Calculated properties

Formula, Symmetry, System, Functional, Remark, Result, lab value
Ba2IrO4, "I4/mmm, tetragonal", (110)-plane biaxial strain: +1%, PET-MAD-S 1.6 (machine-learned potential), -, minimum optical phonon frequency ω_min at the Γ point (imaginary modes negative) 93.37 1/cm, -
HfTaSe2Te2, P-3m1, -, optB88-vdW, -, volume 27 A^3/atom, -
Hf2TaNbC4, "P2/m, monoclinic", same cell size and shape as Ti2TaNbC4, r²SCAN, -, electronic density of states near the Fermi level (within about 0.2 eV) 0.258 states/eV per atom, -
LaYAgAl, "P4mm, tetragonal", -, PET-MAD-S 1.6 (machine-learned potential), -, Voigt–Reuss–Hill shear modulus 23.89 GPa; aggregate Young's modulus Y (VRH) 62.49 GPa; elastic stiffness constant C11 67.46 GPa; elastic stiffness constant C12 40.93 GPa; elastic stiffness constant C13 47.60 GPa; elastic stiffness constant C33 88.36 GPa, -
CuAu-type CuInS2, -, -, r²SCAN, -, formation enthalpy -0.7 eV/atom, CuInS2 (I-42d): formation enthalpy = -221.7 kJ/mol
ThTlInF6, "P-6, hexagonal", (0001)-plane biaxial strain: +1.5%, r²SCAN, without LO-TO splitting, ω_max(Γ) 435 1/cm, -
W2Co3Al, "Cmmm, orthorhombic", (001)-plane biaxial strain: -1.2%, EAM (force field), doubtful: it relaxed to a cell whose proportions differ from the given one's by over 8%, volume 14 A^3/atom, -
BaAg2Sn2, "I4/mmm, tetragonal", "(100) plane strained biaxially by +1.5%, remaining dimensions unchanged", HSE, -, minimum optical phonon frequency ω_min at the Γ point (imaginary modes negative) 24.59 1/cm, -